Computed values

crystal  symmetry  functional  formation energy [eV atom⁻¹]  experiment
AcTcGe  #129  r²SCAN+rVV10  -0.45  -
NaYCl₄  #143  r²SCAN+rVV10  -2.50  -
BiCd₂O₂(PO₄)  #62  DFT-r2SCAN  -1.80  -
Th₂COSe  #156  r²SCAN+rVV10  -2.20  -
NiO₂  #164  DFT-PBE  -0.70  -
RbOH  Cmc21  DFT-r2SCAN  -1.41  RbOH (P21/m): formation enthalpy = -1.445 eV/atom (298.15 K)
Th₂ZrNi₄  #71  DFT-PBE  -0.36  -
K2BaO2  P-3m1  r²SCAN+rVV10  -1.82  -
Pt₂SnSb  #187  DFT-r2SCAN  -0.53  -
Ca(NH₂)₂  #141  DFT-r2SCAN  -0.68  formation enthalpy = -91.6 kcal/mol, or -0.567 eV/atom (298 K)
TiTeSe  #12  r²SCAN+D4  -1.07  -
α-Pt₂Si  -  DFT-r2SCAN  -0.77  formation enthalpy = -190 kJ/mol, or -0.64 eV/atom (298.15 K, calorimetry)
2H-WS₂  -  r²SCAN+rVV10  -0.92  formation enthalpy = -259.41 kJ/mol, or -0.89619 eV/atom (298 K)
YBi2ReO8  P-1  DFT-r2SCAN  -2.06  -
Y2SiO5  P21/c  DFT-PBEsol  -3.44  Y2SiO5 (C2/c): formation enthalpy = -2868 kJ/mol (high-temperature drop solution calorimetry)
Ca₂MnCoSi₂  #115  DFT-r2SCAN  -0.45  -